MACE-MPA-0 (machine-learned potential) run on zirconium silicon selenide (space group P4/nmm, #129) finished: ΔH_f = -1.09 eV/atom
PBEsol run on C15 YIr2 (space group Fd-3m), +1% biaxial strain in the (001) plane finished: DOS near E_F (about ±0.2 eV) = 0.604 states/eV per atom, ΔE vs. the undeformed cell = 3.189 meV atom⁻¹, mean in-plane stress σ_∥ (positive = tensile) = 2.902 GPa
rigid-ion Morse (force field) run on Ba2SrZr3O9 (space group P-3m1) finished: lowest optical phonon frequency at Γ (imaginary shown as negative) = 81.12 cm^-1
LDA run on HfPtS₂Se₂ (space group P2/m, #10) (remark: doubtful: it includes the strain energy of another functional's geometry) finished: ΔH_f = -0.91 eV/atom
r2SCAN run on VS2, sheet, +3% uniaxial strain in its plane, at right angles to a shortest lattice vector finished: DOS near E_F (about ±0.2 eV) = 0.815 states/eV per atom, 2D uniaxial stress σ (positive in tension) = 2.559 N/m
PBE run on LiMgNdHg (space group F4̄3m, #216) (remark: not the ground state) finished: net magnetic moment μ = 0.98 μ_B/atom
LAK run on zincblende aluminium arsenide (space group F4̄3m, #216), -3% (001) biaxial strain, out-of-plane dimension fixed (remark: without LO-TO splitting) finished: highest phonon wavenumber at q = 0 (without LO–TO splitting) = 391 cm^-1; vs expt.: unstrained AlAs (zinc blende, F-43m): highest zone-centre phonon = 363 cm⁻¹ (Raman)
PBEsol run on Cd3ZnSe4 (space group P21), +0.5% uniaxial strain along [001] finished: volume = 26.7 A^3/atom